First-principles data

Within r2SCAN meta-GGA, cubic Ti$_{7}$AlN$_{2}$ (titanium aluminum nitride) (space group Fm-3m, #225) is found to have a density of states within about 0.2 eV of the Fermi level of 0.997 states/eV per atom, a shear modulus (Hill average) of 76.79 GPa, a Young's modulus (Hill average) of 200.5 GPa, an elastic constant C11 of 265.6 GPa, an elastic constant C12 of 124.8 GPa and an elastic constant C44 of 81.36 GPa.
Within HSEsol, NiIr2Cu3 (space group Pmmm) is found to have a lowest optical phonon at the zone centre (negative if imaginary) of 78.52 cm⁻¹.
orthorhombic Ti-Cr-Mn compound Ti$_{5}$CrMn$_{6}$ (space group Immm, #71) was studied in r2SCAN meta-GGA, where its density of states within about 0.4 eV of the Fermi level equals 0.944 states/eV per atom.
hexagonal titanium disilicide (space group P6$_{4}$22, #181) was studied in DFT (PBEsol), where its elastic constant C33 equals 418.9 GPa, its elastic constant C44 equals 89.75 GPa, its Poisson's ratio (Hill average) equals 0.186, its longitudinal speed of sound in a polycrystal equals 8.771 km/s, its transverse speed of sound in a polycrystal equals 5.447 km/s and its elastic Debye temperature equals 744.0 K. Measurements on TiSi2 (Fddd) find a Poisson's ratio of 0.24, a longitudinal speed of sound of 8.629 km/s (single crystal, Hill average of Nakamura's measured single-crystal elastic constants), a transverse speed of sound of 5.345 km/s (single crystal, Hill average of Nakamura's measured single-crystal elastic constants) and a Debye temperature of 727 K (single crystal, from elastic constants, Hill average of Nakamura's measured single-crystal elastic constants).
tetragonal CsBe$_{4}$As$_{3}$ (cesium beryllium arsenide) (space group P4/mmm, #123) (uniaxially strained by -1.5% along [001]) was studied in B3PW91, where its theoretical smallest direct gap equals 1.787 eV.
Within HISS, monoclinic Ag$_{2}$Li$_{2}$MoO$_{4}$ (silver lithium molybdenum oxide) (space group C2/m, #12) (same cell size and shape as Na$_{2}$Li$_{2}$MoO$_{4}$) is found to have a net moment of 0.11 μB per atom.
Within r²SCAN+D3(BJ), rhombohedral Br1 I1 Te1 Zr1 (space group R3m, #160) (remark: doubtful: the cell is unstable against strain in DFT) is found to have an elastic constant C11 of 29.61 GPa, an elastic constant C12 of 95.53 GPa, an elastic constant C13 of 10.20 GPa, an elastic constant C33 of 20.98 GPa and an elastic constant C44 of 5.29 GPa.
tetragonal Nb-Pt-Al compound NbPt$_{2}$Al$_{3}$ (space group P4/mmm, #123) was studied in DFT (PBEsol), where its lowest optical phonon at the zone centre (negative if imaginary) equals 53.97 cm⁻¹.
Ba2Sn3Ge (space group Imm2) was studied in DFT (PBEsol), where its density of states within about 0.2 eV of the Fermi level equals 0.492 states/eV per atom.
wurtzite-stannite Cu$_{2}$CdSiS$_{4}$ (under biaxial strain of -0.75% in the (010) plane) was studied in HSE06 hybrid DFT, where its longest distance from S to its first shell of neighbours equals 2.554 Å and its strain normal to the (010) plane equals 0.731 %.
Within vdW-DF-cx, tetragonal Sc-Co-Cu compound Sc$_{4}$CoCu$_{3}$ (space group P4/mmm, #123) is found to have a volume of 16.0 Å³ per atom.
trigonal ordered Pb$_{2}$HgSe$_{2.5}$Te$_{0.5}$ (space group P-3m1, #164) was studied in r2SCAN meta-GGA, where its energy of formation equals -0.48 eV per atom.
monoclinic ordered Hg$_{0.2}$Zn$_{0.8}$S$_{0.4}$Te$_{0.6}$ (space group Cm, #8) was studied in HSE06 hybrid DFT, where its theoretical band gap equals 1.49 eV.
hexagonal Sr-Au-Bi compound SrAuBi (space group P6$_{3}$/mmc, #194) was studied in PET-OMAD-S (machine-learned potential), where its energy of formation equals -0.73 eV per atom.
Within rVV10+SOC, orthorhombic W-Ir-Co compound WIr$_{2}$Co (space group Ama2, #40) is found to have a theoretical band gap of 0.00 eV.
SrZn3Ga (space group I4mm) (-0.75% biaxial strain in the (110) plane) was studied in PET-OMAD-S (machine-learned potential), where its energy relative to the unstrained cell equals 0.644 meV/atom and its mean in-plane stress, positive in tension equals -0.684 GPa.
Within PET-OMAD-S+D3(BJ) (machine-learned potential), trigonal Br1 Cl2 Na3 (space group P-3m1, #164) is found to have an energy of formation of -1.89 eV per atom.
trigonal Ca2 H2 O3 (space group P-3m1, #164) was studied in GLLB-SC, where its theoretical smallest direct gap equals 7.704 eV.
rhombohedral Cu-Ga compound Cu$_{6}$Ga (space group R-3m, #166) (same cell size and shape as Cu$_{6}$Pb) was studied in r2SCAN meta-GGA, where its density of states within about 0.2 eV of the Fermi level equals 0.326 states/eV per atom, its elastic constant C11 equals 142.8 GPa, its elastic constant C12 equals 63.55 GPa, its elastic constant C13 equals 32.13 GPa, its elastic constant C33 equals 14.87 GPa and its elastic constant C44 equals 21.15 GPa.
Within DFT (PBEsol), monoclinic ordered In$_{0.5}$Ga$_{0.5}$S$_{0.75}$Te$_{0.25}$ (space group Pm, #6) is found to have an elastic Debye temperature of 244.8 K.
monoclinic Ge1 Mn1 Se4 (space group P2/m, #10) (ferromagnetic (001) planes stacked antiferromagnetically) was studied in rev-vdW-DF2, where its density equals 5.673 g/cm³ and its mean distance to the nearest neighbour equals 2.476 Å.
tetragonal Ti-Nb-W-Co compound TiNb$_{2}$WCo$_{2}$ (space group I4mm, #107) (under biaxial strain of +1.5% in the (001) plane) was studied in HSE06 hybrid DFT, where its volume equals 14.9 Å³ per atom.
trigonal Fe-Mn-Pt compound FeMn$_{2}$Pt$_{3}$ (space group P3m1, #156) was studied in HSE06 hybrid DFT (remark: not the ground state), where its energy of formation equals -0.35 eV per atom.
Within DFT (PBEsol), tetragonal Nb-Mo-Ru compound Nb$_{3}$MoRu$_{2}$ (space group P4/mmm, #123) (under biaxial strain of +2% in the (001) plane) (remark: doubtful) is found to have a density of states within about 0.2 eV of the Fermi level of 0.833 states/eV per atom.
tetragonal ordered CaHf$_{0.5}$Ti$_{0.5}$O$_{3}$ (space group I4/m, #87) was studied in HSE06 hybrid DFT, where its lattice constant a equals 5.488 Å, its lattice constant c equals 7.953 Å, its density equals 5.581 g/cm³, its mean distance to the nearest neighbour equals 2.058 Å, its shortest distance from Ti to its first shell of neighbours equals 1.939 Å and its longest distance from Ti to its first shell of neighbours equals 1.953 Å.
Within r2SCAN meta-GGA, K2PtC6N6 (space group P-31m) is found to have a hole mass (harmonic mean over directions) of 4.246 m_e, a shear modulus (Hill average) of 3.95 GPa, a Young's modulus (Hill average) of 10.95 GPa, an elastic constant C11 of 17.00 GPa and an elastic constant C12 of 14.17 GPa.
rhombohedral As3 B5 P1 Sb1 (space group R3m, #160) (under biaxial strain of -1% in the (0001) plane) was studied in r²SCAN+D3(BJ), where its mean electron mass equals 0.30 electron masses.
orthorhombic ZnFeO$_{2}$ (zinc iron oxide) (space group Pmmm, #47) was studied in DFT (PBEsol), where its volume equals 9.7 Å³ per atom.
Within DFT (PBEsol), wurtzite-stannite copper cadmium germanium sulfide (uniaxially strained by +0.8% along [001]) is found to have a hole mass (harmonic mean over directions) of 0.311 m_e, an energy relative to the unstrained cell of 0.419 meV/atom and a uniaxial stress, positive in tension of 0.947 GPa.
Within r²SCAN+SOC, TaSiGe (space group P3112) (-0.8% uniaxial strain along [0001]) is found to have a volume of 15.1 Å³ per atom.
Ti6PtAl2 (space group P-62m) was studied in r2SCAN meta-GGA, where its density equals 5.887 g/cm³, its mean distance to the nearest neighbour equals 2.681 Å, its lattice constant a equals 7.513 Å, its lattice constant c equals 3.094 Å and its mean distance from the Ti site to its first shell of neighbours equals 2.931 Å.
triclinic Co-Pd-Pt-Ni compound Co$_{2}$PdPtNi$_{5}$ (space group P-1, #2) (P-1 atomic arrangement with 0% mixed pairs) was studied in PET-OMat-S (machine-learned potential), where its energy of formation equals -0.01 eV per atom.